Calculated properties

1. NbS (P-6m2): DFT (r2SCAN) net magnetization 0.00 μB per atom
2. Ag3InGa2Se6 (I-4), v_Ag×: DFT (r2SCAN) ΔM_tot per vacancy 0.00 Bohr magnetons
3. CBrF3 (P21): r²SCAN+rVV10 density ρ 2.95 g cm⁻³, cohesive energy per atom 3.81 eV per atom
4. LaCu2Sn2 (P4/nmm): DFT (r2SCAN) V/N 21.5 Å³ per atom; vs observed: volume = 20.94 Å³/atom (diffraction)
5. TiSnO4 (P-421m), no spin: hybrid DFT (HSE06) V/N 11.2 Å³ per atom
6. Cd3Te2Se (Imm2): r²SCAN+rVV10 calculated band gap 0.99 eV
7. Sr3CaS4 (Cmmm): hybrid DFT (HSE06) V/N 26.4 Å³ per atom
8. Sc2TeSe2 (Immm): the study of doping limits (r²SCAN+rVV10, against HSE06's band edges) n-type pinning energy below the CBM -0.41 eV, EF − EV at the p-type doping limit 0.15 eV
9. Fe4Si (I4/m): DFT (r2SCAN) ΔEf -0.12 eV per atom
10. Cu2GeTeS2 (Imm2): r²SCAN+rVV10 density ρ 5.27 g cm⁻³, decomposition energy ΔEd (compound minus competing phases) 25 meV/atom, cohesive energy per atom 3.79 eV per atom
11. Zr2RuRh (Fm-3m): DFT (r2SCAN) bulk modulus 184 GPa
12. Rb2HfF6 (P-3m1): DFT (r2SCAN) density ρ 4.99 g cm⁻³, decomposition energy ΔEd (compound minus competing phases) -20 meV/atom, cohesive energy per atom 5.16 eV per atom